Simulation summary

| crystal | space group | case | functional | remark | result | observed |
|---|---|---|---|---|---|---|
| germanium carbide (GeC) | #119 | - | PET-OMat-S (machine-learned potential) | - | formation energy per atom 0.85 eV/atom | - |
| Al6N5As | #8 | - | r2SCAN | - | mass density 3.535 g/cm3; mean nearest-neighbor separation 1.937 Å; a-axis length 11.89 Å; b lattice parameter 3.258 Å; c-axis length 7.729 Å; lattice angle β of the conventional cell 105.6 deg | - |
| BaPbHf2O6 | #123 | - | PBE | - | formation energy per atom -2.97 eV/atom | - |
| strontiofluorite (strontium fluoride) | - | biaxially strained by -0.75% in the (001) plane | GW (G0W0@PBE) | - | computed E_gap 10.27 eV | - |
| 1T-chromium diselenide | - | - | rev-vdW-DF2 | - | total magnetic moment per atom 0.73 Bohr magnetons per atom | - |
| CdS | P63/mmc | - | HSE06 | - | computed E_gap 1.79 eV | CdS (hexagonal, P63mc): band gap = 2.42 eV |
| Ba2SrSn3O9 | #123 | - | PBE | - | volume per atom 14.4 Å³ per atom | - |
| CoNi2Ge6 | #139 | biaxially strained by +0.5% in the (001) plane | MACE-MPA-0 (machine-learned potential) | - | volume per atom 15.8 Å³ per atom | - |
| Zr2NO | #166 | - | SevenNet-l3i5 (machine-learned potential) | - | bulk modulus B 226 GPa | - |
| zinc-blende mercuric selenide | - | - | LDA | - | Hill shear modulus 14.92 GPa; VRH Young's modulus 41.17 GPa; single-crystal elastic constant C11 67.28 GPa; single-crystal elastic constant C12 51.94 GPa; single-crystal elastic constant C44 23.24 GPa; ν_VRH 0.380 | shear modulus = 14.8 GPa (isotropic average of measured elastic constants), C11 = 62.2 GPa (zinc blende, 292 K, ultrasound), C12 = 46.4 GPa (ultrasonic), C44 = 23.07 GPa (0 K, 10 MHz ultrasonic pulse-echo), Poisson's ratio = 0.361 (isotropic average of measured elastic constants) |
| PbGeSSe | #26 | - | GW (G0W0@PBE) | - | computed E_gap 0.86 eV | - |
| GeSi2O6 | #21 | at p = 3 GPa | rigid-ion Morse (force field) | - | volume per atom 14.6 Å³ per atom | - |
| CdZnSeS | Pmm2 | - | PBE | doubtful | static dielectric constant κ 10.8 | - |
| Y2PCl3 | P4/mmm | - | PBE | - | DOS within ~0.2 eV of EF 0.222 states/eV per atom | - |
| Sn2GeSe6 | P-31m | -1.2% biaxial strain in the (0001) plane | rev-vdW-DF2 | without LO-TO splitting | highest Γ-point phonon frequency 255 cm^-1 | - |
| MgZnO2 | Pmn21 | +1% biaxial strain in the (001) plane | SevenNet-l3i5 (machine-learned potential) | - | volume per atom 13.0 Å³ per atom | - |
| B2 ScAl | Pm-3m | -1% biaxial strain in the (001) plane | PW91 | - | DOS within ~0.2 eV of EF 0.405 states/eV per atom; average electron speed at the Fermi level 4.430 10⁵ m/s | - |
| Zn3S2Te | #119 | - | PBE | - | Hill shear modulus 28.20 GPa; VRH Young's modulus 72.85 GPa; single-crystal elastic constant C11 105.4 GPa; single-crystal elastic constant C12 25.46 GPa; single-crystal elastic constant C13 45.85 GPa | - |
| ZrWN2 | #164 | - | WC | doubtful: it includes the strain energy of another functional's geometry | formation energy per atom -0.96 eV/atom | - |
| NbMn2Al | #225 | spins antiparallel between neighbouring (111) planes | WC | doubtful: it includes the strain energy of another functional's geometry | energy relative to the FM-initialized state 91.41 meV per Mn atom | - |
| Zn2SeS | #115 | - | LDA | - | computed E_gap 1.60 eV | - |
| WGeSi | #8 | - | PBEsol | - | a-axis length 12.21 Å; b lattice parameter 4.609 Å; c-axis length 4.617 Å; mass density 11.12 g/cm3; mean nearest-neighbor separation 2.617 Å; lattice angle β of the conventional cell 101.0 deg | - |
| SnPtS4 | P2/m | - | GLLB-SC | - | CBM effective mass 0.49 m_e | - |
| AlBNAs | #187 | - | PBE+D3(BJ) | - | volume per atom 15.2 Å³ per atom | - |